How well do first-principles methods describe BaIBr (Pnma)?

Band gap. Calculations give 3.55 eV with PBE, 3.94 eV with r2SCAN+D3(BJ), 3.34 eV with LDA, 3.98 eV with r2SCAN, 3.49 eV with optB88-vdW, 4.44 eV with HSE06, 5.41 eV with an optimally tuned hybrid with spin-orbit coupling, 3.41 eV with WC, 3.87 eV with r2SCAN+rVV10, 4.19 eV with MS0, 5.55 eV with DD-r2SCANH, 3.30 eV with PBEsol, 3.47 eV with AM05 and 4.57 eV with r2SCANh. In the lab it is 5.3 eV (optical gap, 78 K) and 5.58 eV (measured exciton peak).

Static dielectric constant. Calculations give 9.371 with r2SCAN, 8.873 with r2SCAN+D3(BJ), 8.7 with r2SCAN+rVV10 and 9.637 with PBEsol. In the lab it is 9.93 (orthorhombic, capacitance measurement).